First-principles data

ZrO2 (#137) by CHGNet 0.3.0 (machine-learned potential) => mean atomic volume 11.7 Å³/atom; vs lab value: volume 11.13 Å³/atom (diffraction)
ScYN2(110) surface (#123), 9.5 Å thick layer by PET-OMat-S (machine-learned potential) => surface formation energy 0.92 J m-2
YCI, neutral V(I) in a sheet, 24-atom cell, μ_i = μ_i(pure element) by DFT (PBEsol) => formation energy 2.79 eV
GaAl2P2As (Imm2), (100) surface, 11.7 Å film by DFT (PBE) => electron affinity χ 4.33 eV